Simulation summary

Crystal	Symmetry	System	observed	Theory	Result
Ti-Ag compound TiAg3	I4/mmm	-	-	LAK	calculated band gap 0.0 eV
AlBNP	P3m1	+2.4% biaxial strain in the (0001) plane	-	PW91	volume 12 Å³/atom
layered LiCoO2	R-3m	-1.2% biaxial strain in the (0001) plane	unstrained LiCoO2 (R-3m): thermal conductivity = 4 W/(m K) (polycrystal, 280 K, steady-state)	GGA-PBEsol	lowest optical phonon at the zone centre (negative if imaginary) 257.3 cm⁻¹; mean lattice thermal conductivity at 300 K 33.43 W/(m K); lattice thermal conductivity across the c axis at 300 K 45.59 W/(m K); lattice thermal conductivity along the c axis at 300 K 9.114 W/(m K); mean lattice thermal conductivity at 300 K with a single isotope of each element 34.10 W/(m K)
hexagonal close-packed magnesium metal	-	-	-	RPBE	density of states within about 0.4 eV of the Fermi level 0.395 states/eV per atom